## nickel oxide (NiO) (No. 63)
PBEsol+SOC results
computed Eg: 0.0 eV
expt.: NiO (rocksalt (cubic), Fm-3m): band gap = 4.3 eV

## VPd2Pt (No. 123), under biaxial strain of -2.4% in the (100) plane
HISS results
computed Eg: 0.0 eV

## CsNaLi4AsP (No. 25)
DD-RSH-CAM results
computed Eg: 1.3 eV

## ordered Mg0.25Cd0.75 (No. 139)
LDA results
computed Eg: 0.0 eV
expt.: Mg0.25Cd0.75 (DO_19, P63/mmc): band gap = 0 eV (a metal, no gap)

## LiBaSrCuO4 (No. 47)
r²SCAN+rVV10 results
computed Eg: 0.6 eV

## Co3Ga (No. 139)
HSEsol results
remark: doubtful: the cell isn't fully relaxed
computed Eg: 0.0 eV

## In4PBi2Sb (No. 115)
M11 results
remark: doubtful: the run may have ended in a false, metastable or unconverged electronic or spin state
computed Eg: 1.5 eV

## lead tetrachloride (PbCl4) (No. 15), external pressure of 4.5 GPa
LDA+SOC results
computed Eg: 1.0 eV

## rock-salt lead telluride (No. 225)
r²SCAN+SOC results
remark: doubtful: the gap is so narrow that the bands may be crossed or inverted
computed Eg: 0.1 eV
expt.: band gap = 0.31 eV (cubic, 298 K)

## AgCo2BO4 (No. 121)
HSE06 results
remark: not the ground state
computed Eg: 2.2 eV

## ordered Ba0.5Sr0.5As (No. 187), cell parameters taken from BaCaAs2
HSE06 results
computed Eg: 0.6 eV

## scheelite-type barium molybdate, under biaxial strain of +1.5% in the (001) plane
HSE06 results
computed Eg: 5.5 eV
expt.: unstrained BaMoO4 (I41/a): band gap = 4.43 eV (Urbach fit of absorption edge)

## InGa3S2Se4 (No. 8)
HSE06 results
computed Eg: 2.5 eV

## MgAs2 (No. 98)
PBEsol results
computed Eg: 0.7 eV

## CaNi2PdZn2 (No. 164)
PBEsol results
computed Eg: 0.0 eV

## WO3 (P21/c), +2.4% shear strain between [001] and [010]
HSE06 results
computed Eg: 3.0 eV
expt.: unstrained WO3 (monoclinic, P21/c): band gap = 2.8 eV

## ScTi4Cu (No. 123)
HSE03 results
computed Eg: 0.0 eV

## MgIn2GeO6 (R-3), on the lattice of MgLa2GeO6
HSE06 results
computed Eg: 3.2 eV

## Ba3La (No. 187), cell parameters taken from Ba3Sr
HSE06 results
computed Eg: 0.0 eV

## Na2Li2SSe (P4mm)
DD-RSH-CAM results
computed Eg: 4.5 eV

## GaSc2Al3N6 (P3m1)
LAK results
computed Eg: 1.2 eV

## SrAuZn (No. 74), cell parameters taken from SrRhZn
optB86b-vdW results
computed Eg: 0.0 eV

## AlRh2Si (No. 123)
HSE06 results
computed Eg: 0.0 eV

## Mg2HgZnTe4 (No. 25), under biaxial strain of +0.8% in the (100) plane
HSE06 results
computed Eg: 1.7 eV

## ordered MgS0.2Se0.8 (No. 160)
r²SCANh results
computed Eg: 3.9 eV

## LiLaS2 (No. 160)
HSE06 results
computed Eg: 3.1 eV

## MgIn2SeSTe2 (No. 1)
LDA results
computed Eg: 0.9 eV

## Bi2Se2IBr (Pm), +1.6% uniaxial strain along [001]
DD-r²SCANH results
computed Eg: 2.2 eV

## BeCd3S2Se2 (No. 160), under biaxial strain of +1% in the (10-10) plane
LDA results
computed Eg: 0.5 eV

## HfTiNS (No. 160)
vdW-DF3-opt1 results
computed Eg: 0.0 eV

## As2Se3 (P-3m1), at 2 GPa
HSE06+D3 results
computed Eg: 0.8 eV
expt.: As2Se3 (amorphous) at ambient pressure: optical gap = 1.7 eV (optical absorption edge)

## Ca2La4CoNi3 (No. 8), +2% (001) biaxial strain, out-of-plane dimension fixed
HSE06 results
computed Eg: 0.0 eV